Calculated properties

crystal	space group	system	functional	remark	result	measured
Cd4HgSe5	No. 160	-	DFT (PBEsol)	-	Voigt–Reuss–Hill shear modulus 15.10 GPa; aggregate Young's modulus Y (VRH) 41.28 GPa; elastic stiffness constant C11 77.10 GPa; elastic stiffness constant C12 41.89 GPa; elastic stiffness constant C13 36.96 GPa; elastic stiffness constant C33 81.08 GPa	-
YFClI	No. 160	-	SevenNet-l3i5+D3(BJ) (machine-learned potential)	-	minimum optical phonon frequency ω_min at the Γ point (imaginary modes negative) 74.82 cm-1	-
Al2SnSe	I-42d	-	DFT (PBEsol)	-	Voigt–Reuss–Hill shear modulus 24.05 GPa; aggregate Young's modulus Y (VRH) 62.28 GPa; elastic stiffness constant C11 70.27 GPa; elastic stiffness constant C12 42.67 GPa; elastic stiffness constant C13 38.92 GPa; elastic stiffness constant C33 74.02 GPa	-
Ga3B2Bi5	No. 119	-	PET-OMAD-S (machine-learned potential)	-	atomic volume 27 Å^3/atom	-
In2Ga4PSb5	No. 156	-	DFT (PBEsol)	-	Voigt–Reuss–Hill shear modulus 25.72 GPa; aggregate Young's modulus Y (VRH) 65.75 GPa; elastic stiffness constant C11 84.88 GPa; elastic stiffness constant C12 32.54 GPa; elastic stiffness constant C13 27.35 GPa; elastic stiffness constant C33 100.8 GPa	-
AlBiSe	P21/m	-1.2% uniaxial strain along [010]	v2-sregTM	-	calculated minimum direct band gap 0.728 eV	-
HfSi2GeS8	No. 35	-	r2SCAN meta-GGA	without LO-TO splitting	highest phonon wavenumber at q = 0 (without LO–TO splitting) 441 cm-1	-
Sn3Ge8Pb	No. 156	(11-20) biaxial strain, ε = -1.5%	r²SCAN+rVV10	-	E_strain 5.153 meV/atom; average in-plane normal stress (+ tensile, − compressive) -2.080 GPa	-
BiSbSe3	Pmn21	-	M06	-	calculated minimum direct band gap 2.177 eV	-
TaBaO3	No. 221	at the lattice parameters of BaScO3	HSE03+SOC	-	calculated energy band gap 0.0 eV	-
ZnCdSeTe	No. 24	under 8 GPa pressure	DFT (PBEsol)	-	atomic volume 25 Å^3/atom	-
Mo2SSe2Te	R3m	-2.4% biaxial strain in the (0001) plane	MACE-MPA-0+D3(BJ) (machine-learned potential)	without LO-TO splitting	highest phonon wavenumber at q = 0 (without LO–TO splitting) 420 cm-1	-
Li2SrTe2	P-3m1	-	mBEEF	-	atomic volume 29 Å^3/atom	-
Sc2InAl2N5	I4mm	-	HSEsol	-	calculated energy band gap 1.6 eV	-
Mo5V3	No. 229	-	PET-OMat-S (machine-learned potential)	-	bulk modulus 229 GPa	-
Ag3Au2	No. 139	under 3 GPa pressure	DFT-LDA	-	atomic volume 16 Å^3/atom	-
AlGa2N3	No. 156	under 5 GPa pressure	DFT (PBEsol)	-	calculated minimum direct band gap 2.466 eV	AlGa2N3 (alloy, P63mc): band gap = 4.09 eV (film, photoluminescence peak)
cubic Laves phase Co2Ti	-	(110) biaxial strain, ε = +2%	MS-PBEl	-	atomic volume 12 Å^3/atom	unstrained Co2Ti (Fd-3m): volume = 12.55 Å³/atom (diffraction)
AlAgS2	No. 156	(0001) biaxial strain, ε = +3%	WC	-	atomic volume 19 Å^3/atom	unstrained AlAgS2 (P3m1): volume = 18.14 Å³/atom (diffraction)
NiRu2Mo	No. 187	under 4.5 GPa pressure	HSEsol	-	calculated energy band gap 0.0 eV	-
TiZrS4	No. 164	(0001) biaxial strain, ε = -2.25%	rev-vdW-DF2	doubtful: the gap is so narrow that the bands may be crossed or inverted	calculated minimum direct band gap 0.434 eV	-
Fr2PI3Br2	No. 8	-	BEEF-vdW	doubtful	hole effective mass (harmonic mean over directions) 2.224 mₑ	-
TaKF6	No. 166	-	EV93	-	CBM effective mass 6.51 mₑ	-
Li2HfBr2I4	C2/m	-	r2SCAN meta-GGA	doubtful	CBM effective mass 1.19 mₑ	-